DFT results

HSE06 predicts that a (10-10) slab of hexagonal LiI (4.0 Å film) has a calculated smallest direct gap of 5.703 eV. Measurements on LiI (P63mc) find an optical gap of 6.12 eV (film, exciton spectrum).
AM05 predicts that a neutral Si vacancy (site 1 of 6) in Sn2Si6C7Ge (P3m1) (48-atom cell, from the pure elements) (remark: doubtful: it includes the strain energy of another functional's geometry) has a formation energy of 6.80 eV.
LDA predicts that W3Mo2N5 (Cm) has a density of states within about 0.4 eV of the Fermi level of 0.526 states/eV per atom.
PBE predicts that ordered TiTa0.5Nb0.5Ru4Al2 (I4/mmm) (remark: doubtful) has a density of states within about 0.4 eV of the Fermi level of 0.464 states/eV per atom.
PET-OMat-S (machine-learned potential) gives a (010) slab of PtNiGeSi (P21/m) (7.1 Å film) a surface energy of 1.29 J/m2.
MACE-MPA-0 (machine-learned potential) gives an isolated sheet of BiSbSeS2 a formation energy of -0.31 eV/atom.
PBE predicts that a (11-20) slab of Co2PBr (P-6m2) (8.1 Å film) has a work function of 5.35 eV.
PBE predicts that a (100) slab of PdNiSi2 (Pmn21) (5.1 Å film) has a mean distance to the nearest neighbour of 2.300 Å, a distance between the film's outermost nuclei of 3.433 Å and a shortest distance between two atoms of 2.246 Å.
PBE gives AgSe (F-43m) a density of states within about 0.2 eV of the Fermi level of 0.860 states/eV per atom and a mean Fermi velocity of 5.198 10⁵ m/s.
PBEsol predicts that an isolated sheet of W3Se5S has a calculated widest gap near the Fermi level of 1.670 eV and a calculated gap between filled and empty levels of 1.670 eV.
PBE predicts that a (100) slab of ZrGa3 (I4/mmm) (7.8 Å film) has a density of states within about 0.2 eV of the Fermi level of 0.683 states/eV per atom.
PBEsol predicts that Hg substituting for Al (next to 3 As and 1 P) in Al2PAs (P3m1) (1 in 18) (remark: doubtful: it includes the strain energy of another functional's geometry) has a substitution energy of 2.06 eV.
PBE gives CoAu (P4/mmm) a lattice constant a of 2.759 Å, a lattice constant c of 3.837 Å, a density of 14.55 g/cm³, a mean distance to the nearest neighbour of 2.736 Å and a shortest distance between two atoms of 2.736 Å.
r2SCAN gives the (110) surface of RuNiAl2 (P4/mmm) (12.6 Å film) a work function of 4.85 eV.
PBE predicts that a (110) slab of zincblende ScN (10.3 Å film) has an ionization energy of 3.59 eV.
PBEsol+D3 gives an isolated sheet of Sb2Se3 (Pnma) (2 layers) an ionization energy of 5.02 eV. Measurements on Sb2Se3 (orthorhombic, Pbnm setting, Pnma) find an ionisation energy of 5.13 eV ((100) face, XPS valence band edge and secondary electron cut-off).
RPBE predicts that a (001) slab of B27 TiSi (7.4 Å film) (remark: doubtful: it includes the strain energy of another functional's geometry) has a surface energy of 2.33 J/m2.
PBEsol predicts that a vanadium dopant on a Hf site in ordered Hf0.5Zr0.5N (P-3m1) (1 in 8) has a density of states within about 0.4 eV of the Fermi level of 0.300 states/eV per atom.
HSE06 predicts that a (100) slab of ordered NaCl0.2Br0.8 (I4/mmm) (8.4 Å film) has a calculated band gap of 4.78 eV.
RPBE gives a neutral Ga-on-P antisite in GaP (R-3m) (28-atom cell) a calculated widest gap near the Fermi level of 0.580 eV and a calculated gap between filled and empty levels of 0.000 eV. As measured, GaP (phase not stated) has a band gap of 2.26 eV (indirect, p-type).
r2SCAN predicts that the (010) surface of Ge2Sb2Te5 (Cm) (12.0 Å film) has an electron affinity of 4.05 eV.
HSEsol predicts that a neutral H monovacancy in rutile-type MgH2 (48-atom cell) has a calculated widest gap near the Fermi level of 2.368 eV, a calculated gap between filled and empty levels of 1.225 eV, a net spin moment of the cell of 1 μB and a largest spin moment on one atom of 0.017 μB.
MACE-MPA-0 (machine-learned potential) gives La4Te3SO4 (Cm) a formation energy of -2.56 eV/atom.
PBEsol predicts that Cs2PtCl5F (I4mm) has a bulk modulus of 11 GPa.
PBEsol gives a neutral O interstitial in HfTi3N4 (Pm-3m) (32-atom cell, from the pure elements) a formation energy of 1.20 eV.
HSE06+D3(BJ) gives Ga2CS (P3m1) (under +2% of biaxial strain in the (0001) plane (on the ordered crystal's own axes)) a calculated widest gap near the Fermi level of 1.946 eV and a calculated gap between filled and empty levels of 1.946 eV.
PBEsol predicts that a (100) slab of TiGeO4 (Cmmm) (6.4 Å film) has a mean distance to the nearest neighbour of 1.827 Å, a distance between the film's outermost nuclei of 5.904 Å and a shortest distance between two atoms of 1.770 Å.
PBE predicts that the (100) surface of HfZrCN (Pmn21) (8.1 Å film) has a density of states within about 0.2 eV of the Fermi level of 0.462 states/eV per atom.
HSE06 gives ordered Al0.75In0.25P (P-43m) (remark: doubtful: it includes the strain energy of another functional's geometry) an energy of mixing from InP and AlP in the F-43m structure of 10.33 meV/atom.
PBE predicts that SnPb3Se4 (Pm-3m) has a volume of 29.5 Å³/atom.
PBE predicts that ordered Mg0.25Zn0.75GeTe3 (Pm) (remark: doubtful: it includes the strain energy of another functional's geometry) has an energy of mixing from MgGeTe3 and ZnGeTe3 in the Pm structure of 1.185 meV/atom.
PBE+D3(BJ) gives a (11-20) slab of In2GaN3 (P3m1) (5.1 Å film) an electron affinity of 4.49 eV.